First-principles data

PET-OMat-S (machine-learned potential) predicts that HfWO4 in P21 has an average volume per atom of 11.7 Å3/atom.

r²SCAN gives SnWS$_3$Se in Ima2, No. 46 an average volume per atom of 24.1 Å3/atom.

PET-OMAD-S+D3(BJ) (machine-learned potential) predicts that InHF2 in P4/mmm has an average volume per atom of 16.2 Å3/atom.

GGA-PBE predicts that GeSi$_3$ in R3m, No. 160 (1 GPa) has an average volume per atom of 21.0 Å3/atom.

GFN1-xTB (tight binding) predicts that Ge2Si in Imm2 (at 8 GPa) has an average volume per atom of 21.6 Å3/atom.

PBE+U gives V$_3$NiO$_4$F$_4$ in Ama2, No. 40 an average volume per atom of 11.4 Å3/atom.

GGA-PBEsol gives the yttrium indium aluminum nitride Y$_2$In$_3$AlN$_6$ in Amm2, No. 38 an average volume per atom of 12.7 Å3/atom.

MACE-MPA-0 (machine-learned potential) predicts that chromium gallium carbide MAX phase (ε_[1$\bar{1}$00] = -1.5%, uniaxial) has an average volume per atom of 11.1 Å3/atom.

GGA-PBEsol gives B2 MnZn in Pm-3m (remark: not the ground state) an average volume per atom of 12.7 Å3/atom. In the lab, it shows a volume of 14.47 Å³/atom (diffraction).

PBE+D3(BJ) gives SiS$_2$ (silicon disulfide) in P6$_2$22, No. 180 an average volume per atom of 26.3 Å3/atom. Experimentally, SiS2 (I-42d) has a volume of 21.34 Å³/atom (diffraction).

GGA-PBE predicts that zinc-blende SiGe in F-43m has an average volume per atom of 22.1 Å3/atom.

GGA-PBEsol gives ScH2F in P4/mmm an average volume per atom of 15.0 Å3/atom.